Computed values

Within DFT-PBE, Cl(O) (site 3 of 3) in tantalum pentoxide in Cmmm, orthorhombic (1-in-20 doping, with +1.5% equibiaxial strain parallel to (001)) is found to have a cell length a of 3.929 Å, a unit cell dimension b of 13.35 Å, a cell length c of 3.863 Å, a mean dopant-site bond length (CN = 2) of 2.473 Å and a change in average atomic volume of -0.420 %.
A vanadium atom occupying a Zr lattice site in zirconium tantalum nitride (ZrTaN2) in P-6m2, hexagonal (substitution level 1/9) was studied in DFT-PBEsol, where its cell length a equals 3.023 Å, its cell length c equals 5.505 Å, its mean dopant-site bond length (CN = 6) equals 2.204 Å and its change in average atomic volume equals -1.434 %.
Li substituting for Be in alpha-quartz BeF2 in P3121 (16.7% Li) was studied in DFT-PBE, where its cell length a equals 4.863 Å, its cell length c equals 5.863 Å, its mean dopant-site bond length (CN = 4) equals 1.861 Å and its change in average atomic volume equals 11.72 %.
Within DFT-PBEsol, HfCoGa in P-62m is found to have a cell length a of 6.873 Å, a cell length c of 3.268 Å, a mass per unit volume of 11.45 g/cm³, a mean nearest-neighbour distance of 2.541 Å and a shortest nearest-neighbor distance of 2.441 Å.
Within DFT-r2SCAN, AsIn3PSb in Imm2, orthorhombic is found to have a cell length a of 4.386 Å, a unit cell dimension b of 4.387 Å, a cell length c of 18.49 Å, a mass per unit volume of 5.340 g/cm³, a mean nearest-neighbour distance of 2.652 Å and a shortest nearest-neighbor distance of 2.602 Å.
Within DFT-PBEsol, Zr(Nb) in Heusler AlNbNi2 (substitution level 1/8) is found to have a cell length a of 5.941 Å, a mean dopant-site bond length (CN = 8) of 2.641 Å and a change in average atomic volume of 0.842 %.
Experiment gives NaAlI4 (Pnma) a = 15.051, b = 8.13, c = 8.098 Å (diffraction, on the paper's own axes). sodium tetraiodoaluminate in Pnma, orthorhombic was studied in DFT-r2SCAN, where its cell length a equals 14.91 Å, its unit cell dimension b equals 8.220 Å and its cell length c equals 8.235 Å.
Br(Se) (next to 3 Ga) in GaIn3Se2Te2 in P3m1, trigonal (substitution level 1/8) was studied in PBE+D3(BJ), where its cell length a equals 4.142 Å, its cell length c equals 16.89 Å, its mean dopant-site bond length (CN = 3) equals 2.776 Å and its change in average atomic volume equals 1.029 %.
Nb(Ge) (5-fold site) in germanium dioxide in C2/m, monoclinic (substitution level 1/12) was studied in DFT-PBE, where its cell length a equals 11.58 Å, its unit cell dimension b equals 3.765 Å, its cell length c equals 6.702 Å, its mean dopant-site bond length (CN = 5) equals 1.943 Å and its change in average atomic volume equals 3.636 %.
In the lab, BiSeI (Pnma) shows a = 8.707, b = 4.22, c = 10.584 Å (on the paper's own axes). bismuth selenoiodide in Pnma, orthorhombic was studied in DFT-PBE, where its cell length a equals 8.821 Å, its unit cell dimension b equals 4.254 Å and its cell length c equals 12.08 Å.
cobalt disilicide in I4/mmm, tetragonal (with -0.8% equibiaxial strain applied parallel to (001)) was studied in DFT-PBEsol, where its cell length a equals 3.727 Å and its cell length c equals 5.367 Å.
Within DFT-PBEsol, a freestanding sheet of silicon arsenide (remark: doubtful: the k-mesh, or the interpolation on it, may be too coarse) is found to have a cell length a of 3.695 Å and a unit cell dimension b of 20.99 Å.